Simulation summary

Within vdW-DF2, the (100) surface plane of MgPb (space group C2/m) (thickness t = 5.5 Å) (remark: doubtful: it includes the strain energy of another functional's geometry) is found to have a surface energy γ of 0.26 J m⁻². CaF2-type nickel disilicide was studied in DFT-r2SCAN, where its near-Fermi-level density of states (DOS, window half-width ≈ 0.4 eV) equals 0.270 states/eV per atom. Experiment gives Mo0.5W0.5S2 (alloy, P63/mmc) a band gap of 1.4 eV (photoluminescence at ambient conditions). Within PBE+D3(BJ), ordered Mo0.5W0.5S2 (space group P-6m2) is found to have a calculated width of the largest electronic gap close to EF of 0.816 eV and a calculated occupied-unoccupied gap of 0.816 eV. A neutral vacant Se site (Va_Se) (6-fold site) in laitakarite (Bi4Se3) (Se-rich environment, 28 atoms per supercell) was studied in MACE-MPA-0+D3(BJ) (machine-learned potential), where its formation enthalpy equals 2.18 eV. SrZrNb2O8 (space group C2) was studied in DFT-PBE, where its calculated width of the largest electronic gap close to EF equals 3.113 eV and its calculated occupied-unoccupied gap equals 3.113 eV. The (11-20) surface plane of delta-tungsten mononitride (space group P-6m2) (thickness t = 10.0 Å) was studied in DFT-r2SCAN, where its surface energy γ equals 1.85 J m⁻². Experimentally, GaS (3-layer polytype, R-3m) has a band gap of 2.55 eV (film, room-temperature photoluminescence). Within LDA (VWN), a sheet of GaS (space group R-3m) (3 layers) is found to have a calculated energy gap of 1.56 eV. Within PET-MAD-S 1.6 (machine-learned potential), Si7Ge3CSn3 (space group Cm) is found to have a Debye temperature derived from elastic moduli of 391.7 K. Within PET-MAD-S 1.6 (machine-learned potential), PbCdSnTe3 (space group P3m1) (remark: without LO-TO splitting) is found to have a highest-frequency Γ mode without LO–TO splitting of 126 cm^-1. A P-on-Se substitution (P_Se) in PtSeTe (space group P3m1) (on 1 of 9 sublattice sites) was studied in DFT-PBE (remark: doubtful: the average over energy may be far from the value at the Fermi level itself, and can even change the other way), where its near-Fermi-level density of states (DOS, window half-width ≈ 0.4 eV) equals 0.323 states/eV per atom. Within RPBE, Co3Ir (space group Pmm2) is found to have a calculated energy gap of 0.00 eV. Within DFT-PBE, Na2BiSbO4 (space group C2) is found to have a calculated energy gap of 1.20 eV. Within r2SCAN+D3(BJ), a neutral vacant S site (Va_S) (4-fold site) in Mo2SBr2 (space group Cmcm) (simulation box of 30 atoms) is found to have a mean outward displacement of first-shell atoms from the defect site of -0.045 Å and a maximum host-atom displacement of 0.165 Å. In the lab, BN (cubic, F-43m) shows an electron affinity of -0.3 eV. Within DFT (LDA), a sheet of BN (space group P-6m2) (3 layers) is found to have an electron affinity χ of 1.82 eV. The (110) surface plane of NbRuCoAl (space group P4mm) (thickness t = 4.3 Å) was studied in DFT-r2SCAN (remark: doubtful: it includes the strain energy of another functional's geometry), where its surface energy γ equals 1.99 J m⁻². Within DFT-PBE, the (100) surface plane of rutile-type rhodium(IV) oxide (thickness t = 11.2 Å) is found to have a near-Fermi-level density of states (DOS, window half-width ≈ 0.2 eV) of 0.836 states/eV per atom. In the lab, MgO (Fm-3m) shows a mean surface energy of 1 J/m² (298 K). The (10-10) surface of h-MgO (space group P63/mmc) (9.1 Å film) was studied in DFT-PBEsol, where its surface energy γ equals 1.15 J m⁻². Sn2Si6GeC7 (space group Imm2) was studied in MACE-MPA-0 (machine-learned potential), where its isotropic shear modulus μ (Hill approximation) equals 62.33 GPa, its Hill Young's modulus EH equals 162.1 GPa, its highest zone-center phonon frequency of the computed cell equals 698.9 cm^-1 and its mixing energy relative to SnSi3Ge4 and SnSi3C4 in the Amm2 structure equals 252.0 meV per atom. An atomically thin sheet of ordered SnSe1.25S0.75 (space group Cm) (1 monolayer) was studied in MACE-MPA-0+D3(BJ) (machine-learned potential), where its cleavage energy equals 0.37 J m⁻². The (11-20) surface of In2PAs (space group R3m) (10.7 Å film) was studied in PBEsol+D3, where its electron affinity χ equals 4.28 eV. Within DFT-PBE, W2MoSi6 (space group C222) is found to have a lowest Γ-point phonon frequency excluding acoustic modes (imaginary reported as negative) of 153.2 cm^-1. Within DFT-PBEsol, an Ag-on-Li substitution (Ag_Li) in NaLiHg (space group P-6m2) (on 1 of 12 sublattice sites) is found to have a near-Fermi-level density of states (DOS, window half-width ≈ 0.4 eV) of 0.451 states/eV per atom. Within DFT-HSE06, a neutral Te-on-Bi antisite in a sheet of SrBiTe2F (20-atom cell) is found to have a calculated occupied-unoccupied gap of 0.000 eV. A neutral vacant F site (Va_F) (site 1 of 5) in YLu2F9 (space group P-3m1) (relative to the pure elements, supercell of 36 atoms) was studied in DFT-PBEsol, where its formation enthalpy equals 6.45 eV. Within LAK, the (100) surface plane of magnesium metasilicate (space group C2/m) (thickness t = 12.6 Å) is found to have an electron affinity χ of 2.83 eV. InGa3Al2P2As4 (space group P1) was studied in DFT-PBEsol, where its mass per unit volume equals 4.514 g cm⁻³, its mean NN distance equals 2.409 Å, its cell length a equals 6.927 Å, its b-axis length equals 6.928 Å, its lattice parameter c equals 6.934 Å and its mean interatomic distance between indium and its 4 nearest neighbouring atoms equals 2.578 Å. The (11-20) surface plane of InGaAlSb3 (space group P3m1) (thickness t = 9.0 Å) was studied in DFT-PBE, where its surface energy γ equals 0.41 J m⁻². Cd4Zn2TeS5 (space group C2) was studied in DFT-PBEsol, where its mass per unit volume equals 4.988 g cm⁻³, its mean NN distance equals 2.433 Å, its cell length a equals 12.94 Å, its b-axis length equals 5.781 Å, its lattice parameter c equals 8.118 Å and its conventional unit cell angle β equals 107.8 °. The (100) surface plane of In2GaN3 (space group Cmc2_1) (thickness t = 15.6 Å) was studied in DFT (LDA) (remark: doubtful: it includes the strain energy of another functional's geometry), where its surface energy γ equals 1.71 J m⁻². Within PET-OMat-S (machine-learned potential), the (100) surface plane of TiNbO4 (space group I-4m2) (thickness t = 7.9 Å) is found to have a surface energy γ of 0.60 J m⁻². FeNiB2 (space group Pmn2_1) was studied in DFT-PBEsol, where its formation energy equals -0.40 eV/atom. The (001) surface plane of FeCoNi (space group P2/m) (thickness t = 12.3 Å) was studied in EAM (force field), where its surface energy γ equals 1.58 J m⁻².